| formula | symmetry | system | theory | remark | result | measured |
|---|---|---|---|---|---|---|
| MgZnS2(010) slab | Pnma, no. 62 | 9.1 Å film | HISS | - | electron affinity 3.00 eV | - |
| ScNi2Al2 | P4/nmm, no. 129 | - | r2SCAN+rVV10 | - | density of states within about 0.2 eV of the Fermi level 0.582 states/eV per atom | - |
| U2Ir2In(100) slab | P4/mbm, no. 127 | 3.8 Å film | r2SCAN meta-GGA | - | density of states within about 0.2 eV of the Fermi level 1.025 states/eV per atom; spin polarisation near the Fermi level 42.13 %; largest spin moment on one atom 2.349 μB | - |
| Fe2Ge(110) slab | I4/mmm, no. 139 | 10.8 Å film | HSE06 hybrid DFT | - | work function 4.30 eV | - |
| La2Ir | - | (10-10) film, about 11 Å thick | DFT-LDA | - | density of states within about 0.2 eV of the Fermi level 0.982 states/eV per atom | - |
| Ga2AlPAs2 | C2, no. 5 | neutral arsenic vacancy defect (Vac_As) (site 3 of 4), 48-atom cell | PBEsol+D3(BJ) | doubtful: the moment doesn't fit the electron count, so bands are partly filled on this k-mesh | net spin moment of the cell 0.722 μB; largest spin moment on one atom 0.097 μB | - |
| alpha-Sr2VO4 | I4/mmm | (001) surface, 12.6 Å film | SevenNet-l3i5 (machine-learned potential) | - | surface energy 0.52 J/m² | - |
| Sc4RuCu2Ga | R-3m | - | HSE06 hybrid DFT | - | density of states within about 0.4 eV of the Fermi level 0.456 states/eV per atom | - |
| MgRh4In3 | I4/mmm, no. 139 | neutral rhodium vacancy defect (Vac_Rh), 32-atom cell | r2SCAN meta-GGA | - | mean outward shift of the defect site's first shell of neighbours -0.026 Å; largest shift of a host atom 0.039 Å | - |
| La2PdGe2(010) slab | C2/m, no. 12 | 4.4 Å film | r2SCAN meta-GGA | - | density of states within about 0.2 eV of the Fermi level 0.526 states/eV per atom | - |
| La3CuO6 | Cmc21, no. 36 | neutral lanthanum interstitial (La_i), 40-atom cell, from the pure elements | r2SCAN+rVV10 | doubtful: it includes the strain energy of another functional's geometry | formation energy -5.99 eV | - |
| Al3N2P | Cm, no. 8 | neutral antisite phosphorus on the aluminum sublattice (P_Al) (site 5 of 6), 36-atom cell, from the pure elements | r2SCAN meta-GGA | - | formation energy 4.15 eV | - |
| PuGe3 | Pm-3m, no. 221 | silicon-on-germanium substitution (Si_Ge), 4.17% Si | DFT (PBEsol) | not the ground state | lattice constant a 4.174 Å; mean distance from the doped site to its 12 nearest neighbours 2.930 Å; change in volume per atom -0.677 % | - |
| Ni3In | Pm-3m, no. 221 | beryllium-on-nickel substitution (Be_Ni), 1 in 24 | r2SCAN meta-GGA | - | density of states within about 0.4 eV of the Fermi level 0.743 states/eV per atom; spin polarisation near the Fermi level -44.41 %; net spin moment of the cell 5.56 μB; largest spin moment on one atom 0.389 μB | - |
| WMo2Pt | Amm2, no. 38 | - | r2SCAN meta-GGA | - | lattice constant a 3.971 Å; lattice constant b 7.883 Å; lattice constant c 7.925 Å | - |
| Ba4Ca3MgGe4 | Pm, no. 6 | - | r2SCAN meta-GGA | - | formation energy -0.68 eV per atom | - |
| Sc3Rh4Cu | R-3m, no. 166 | neutral antisite scandium on the rhodium sublattice (Sc_Rh) (14-fold site), 32-atom cell | r2SCAN meta-GGA | - | mean outward shift of the defect site's first shell of neighbours 0.035 Å; largest shift of a host atom 0.172 Å | - |
| Cd2SeTe(100) slab | Pmn21, no. 31 | 8.9 Å film | HSE06@PBE | - | ionization potential 5.98 eV | - |
| SrZn3(100) slab | Pmmn, no. 59 | 4.3 Å film | HISS | doubtful: it includes the strain energy of another functional's geometry | surface energy 0.81 J/m² | - |
| NiS6F2 | P-1, no. 2 | - | r2SCAN+rVV10 | doubtful: it includes the strain energy of another functional's geometry | formation energy -0.62 eV per atom | - |
| Rb2KNbO4 | I-42m | neutral K vacancy, 40-atom cell | DFT (PBEsol) | - | net spin moment of the cell 1 μB; largest spin moment on one atom 0.074 μB | - |
| Mo3Cr(110) slab | P4/mmm, no. 123 | 4.3 Å film | HISS | doubtful | density of states within about 0.2 eV of the Fermi level 0.908 states/eV per atom | - |
| Y3Si | - | (010)-oriented film, about 14 Å thick, with Lu for the outermost Y | HSE06 hybrid DFT | doubtful: this k-mesh is coarse for a metal | work function 3.25 eV | - |
| Y2IrGa3 | P63/mmc | Al substituting for Ga, 1 in 18 | r2SCAN meta-GGA | - | lattice constant a 5.478 Å; lattice constant c 8.592 Å; mean distance from the doped site to its 12 nearest neighbours 2.934 Å; change in volume per atom 0.111 % | - |
| CoAuSn6(11-20) slab | R-3, no. 148 | 12.6 Å film | DFT (PBEsol) | - | work function 4.17 eV | - |
| 24R-silicon carbide | R3m, no. 160 | cadmium-on-silicon substitution (Cd_Si) (site 1 of 8), 4.17% Cd | r2SCAN meta-GGA | - | lattice constant a 3.098 Å; lattice constant c 60.91 Å; mean distance from the doped site to its 4 nearest neighbours 2.181 Å; change in volume per atom 2.100 % | - |
| NiB4 | R-3m, no. 166 | - | vdW-DF3-opt2 | - | density of states within about 0.2 eV of the Fermi level 0.175 states/eV per atom | - |
| TiIr5 | Cmmm | - | HISS | - | density of states within about 0.2 eV of the Fermi level 0.554 states/eV per atom | - |
| TiW3 | R-3m | (0001) surface, 4.6 Å film | WC | - | work function 3.10 eV | - |
| RbK2NbO4(100) slab | I-42m, no. 121 | 14.8 Å film | HSE06 hybrid DFT | - | calculated band gap 4.23 eV | - |
| calcium peroxide(100) slab | Pna21, no. 33 | 3.5 Å film | r2SCAN meta-GGA | - | ionization potential 5.55 eV | - |
| Ag3AuSe2 | R32, no. 155 | lead-on-silver substitution (Pb_Ag), 1 in 12 | HSE06 hybrid DFT | - | calculated widest gap near the Fermi level 0.305 eV; calculated gap between filled and empty levels 0.000 eV | undoped Ag3AuSe2 (I4132): band gap = 0.9 eV (powder, diffuse reflectance) |